Task: estimate the PW91 result for WC-type molybdenum mononitride (space group P-6m2).
Answer: DOS within ~0.2 eV of EF 0.561 states/eV per atom and mean carrier speed at the Fermi energy 6.115 10⁵ m/s

Q: What does DFT (PBEsol) give for α-tungsten monoboride (110) (space group I4_1/amd) (4.4 Å film)?
A: The specific surface energy is 2.79 J/m².

Q: What does PET-MAD-S 1.6 (machine-learned potential) give for indium-site tin (Sn_{In}) (site 3 of 3) in trigonal AlIn3PAs3 (space group P3m1) (1 in 12)?
A: The substitution energy is 0.74 eV.

Q: What does DFT (PBE) give for the (110) surface of Cu2InAl3 (space group Fmm2) (6.5 Å film) (remark: doubtful)?
A: The DOS within ~0.2 eV of EF is 0.288 states/eV per atom.

Task: estimate the DFT (PBEsol) result for the (0001) surface of rhombohedral Sb (space group R-3m) (14.7 Å film).
Answer: average nearest-neighbor distance 2.913 Å, z_max − z_min of the slab's atomic positions 12.63 Å and shortest interatomic distance 2.913 Å

Q: What does r²SCAN+rVV10 give for a sheet of graphite (carbon) (space group P6_3/mmc) (2 layers)?
A: The cleaving energy is 0.40 J/m².

Q: What does DFT (r2SCAN) give for Al2InGaTe4 (space group I222)?
A: The max. Γ phonon freq. (computed cell) is 315.6 1/cm.

Q: What does DFT-LDA give for zinc-site aluminum (Al_{Zn}) (site 2 of 5) in trigonal MgZn5O6 (magnesium zinc oxide) (space group P3m1) (1 in 15)?
A: The calculated largest energy gap near the Fermi level is 1.034 eV and the calculated E_gap (HOMO-LUMO) is 0.000 eV.

Q: What does DFT (r2SCAN) give for orthorhombic Al6As2PSb3 (space group Pmm2)?
A: The cell volume per atom is 25.6 Å3/atom.

Q: What does DFT-LDA give for Cs2SiCl6 (space group Fm-3m)?
A: The formation energy is -1.84 eV/atom.

Q: What does HSE06@PBE give for a sheet of alpha-GeSe (space group Pnma) (3 layers)?
A: The ionization energy is 4.77 eV.
When GeSe (orthorhombic (GeS-type, Pnma)) is measured, the ionisation energy is 5.47 eV (photoemission).

Q: What does LDA+U give for rhombohedral ordered Mg0.2Zn0.8S (11-20) (space group R3m) (5.8 Å film) (remark: doubtful: it includes the strain energy of another functional's geometry)?
A: The specific surface energy is 0.68 J/m².